Within GGA-PBEsol, Pt3In2 (space group P63/mmc) (uniaxial [1-100] strain of -3%) is found to have an atomic volume of 18 Å³/atom.
Fe2Se3O12 (space group P21/c) was studied in GGA-PBEsol (remark: not the ground state), where its wavenumber of the lowest-lying optical phonon at the Brillouin zone centre (negative if imaginary) equals 49.81 cm^-1.
ScIn2SiS2 (space group C2/c) (under 4 GPa) was studied in revTPSS, where its calculated bandgap equals 0.0 eV.
Ge4Se5S (space group C2/m) was studied in GGA-PBEsol, where its atomic volume equals 22 Å³/atom.
C40 VSi2 (uniaxial [0001] strain of -2%) was studied in GGA-PBEsol, where its density of states within about 0.2 eV of the Fermi energy equals 0.551 states/eV per atom, its strain energy equals 7.279 meV atom⁻¹ and its uniaxial stress (tension positive) equals -9.614 GPa.
Within r²SCAN, AuZn2Ga (space group P4/mmm) is found to have an atomic volume of 16 Å³/atom.
Ba3FeSn2O9 (space group P-3m1) (under 10 GPa) was studied in r²SCAN, where its unit-cell edge length a equals 5.654 Å, its lattice parameter c equals 6.934 Å, its crystal density equals 7.346 g cm⁻³, its average nearest-neighbor distance equals 2.136 Å, its smallest first-neighbour distance of oxygen equals 1.931 Å and its longest O–neighbour distance in the first coordination sphere equals 2.048 Å.
An isolated sheet of Sb2S3 (uniaxially strained by +1.6% along a shortest lattice vector) was studied in r²SCAN, where its ionisation energy equals 5.7 eV.
Within HSE, NaHS (space group P21/m) is found to have an E_f of -0.8 eV per atom. Experiment gives NaHS (R-3m) a formation enthalpy of -56.76 kcal/mol.
Within AM05, La2SbSe (space group P4/mmm) is found to have a density of states within about 0.4 eV of the Fermi energy of 0.452 states/eV per atom.
Within r²SCAN, MgGa2HfO6 (space group R3) is found to have a calculated bandgap of 4.4 eV.
Fe2Si (space group P4/mmm) (no spin) was studied in r²SCAN, where its atomic volume equals 10 Å³/atom.
Within SevenNet-0+D3(BJ) (machine-learned potential), C5H5NO3 (space group Pnma) (under 4 GPa) is found to have a wavenumber of the lowest-lying optical phonon at the Brillouin zone centre (negative if imaginary) of -71.48 cm^-1.
wurtzite InSb (shear strain of +2.25% between the [11-20] and [0001] directions) was studied in r²SCAN+D3(BJ) (remark: doubtful: the gap is so narrow that the bands may be crossed or inverted), where its calculated bandgap equals 0.1 eV. In experiments on unstrained InSb (cubic, F-43m), the band gap is 0.18 eV (300 K).
mawsonite (Cu6Fe2SnS8) was studied in r²SCAN (remark: not the ground state), where its unit-cell edge length a equals 7.592 Å, its lattice parameter c equals 5.295 Å, its crystal density equals 4.724 g cm⁻³, its average nearest-neighbor distance equals 2.296 Å, its smallest first-neighbour distance of iron equals 2.310 Å and its longest Fe–neighbour distance in the first coordination sphere equals 2.315 Å. Experimentally, it has a = 10.745 Å (mawsonite, tetragonal, larger tetragonal cell, c = 1071.1 pm) and a density of 4.65 g/cm³ (mawsonite, calculated from X-ray cell).
CaRu2BGe2 (space group P4/mmm) was studied in GGA-PBEsol, where its density of states within about 0.2 eV of the Fermi energy equals 0.361 states/eV per atom, its G_VRH equals 85.99 GPa, its Hill-averaged Young's modulus equals 216.2 GPa, its single-crystal elastic constant C11 equals 353.0 GPa, its single-crystal elastic constant C12 equals 92.61 GPa and its single-crystal elastic constant C13 equals 56.14 GPa.
Within DFT-LDA, InAl3Sb3As (space group P3m1) (remark: doubtful: it includes the strain energy of another functional's geometry) is found to have an E_f of -0.2 eV per atom.
MnSbS2Br (space group C2/m) was studied in MACE-MPA-0 (machine-learned potential), where its atomic volume equals 24 Å³/atom. In the lab, it shows a volume of 23.38 Å³/atom (diffraction).
TaNi2B4 (space group Immm) (under 1.5 GPa) was studied in r²SCAN, where its density of states within about 0.2 eV of the Fermi energy equals 0.366 states/eV per atom.
YTiMoIr2 (space group I-4m2) was studied in GGA-PBEsol, where its density of states within about 0.2 eV of the Fermi energy equals 0.684 states/eV per atom, its G_VRH equals 56.10 GPa, its Hill-averaged Young's modulus equals 152.6 GPa, its single-crystal elastic constant C11 equals 257.2 GPa, its single-crystal elastic constant C12 equals 131.1 GPa and its single-crystal elastic constant C13 equals 148.1 GPa.
Fe3CoPdMn (space group P3m1) (under 20 GPa) was studied in vdW-DF2, where its magnetic moment equals 2.1 μB/atom.
Within r²SCAN, GdGa2 (space group P6/mmm) is found to have a density of states within about 0.2 eV of the Fermi energy of 0.354 states/eV per atom, an average band velocity magnitude at EF of 6.486 10⁵ m/s, a spin polarisation of the electronic states near the Fermi level of -6.71 % and a maximum spin magnetic moment on a single atom of 6.873 Bohr magnetons.
VCoSi (space group Pnma) (biaxially strained by +1% in the (010) plane) was studied in r²SCAN, where its atomic volume equals 12 Å³/atom. Experiment gives unstrained VCoSi (Pnma) a volume of 12.23 Å³/atom (293 K, diffraction).
Be4FeSi (space group F-43m) was studied in PET-OMat-S (machine-learned potential), where its G_VRH equals 164.2 GPa, its Hill-averaged Young's modulus equals 371.0 GPa, its single-crystal elastic constant C11 equals 421.2 GPa, its single-crystal elastic constant C12 equals 39.74 GPa, its single-crystal elastic constant C44 equals 148.6 GPa and its Hill-averaged Poisson ratio equals 0.130.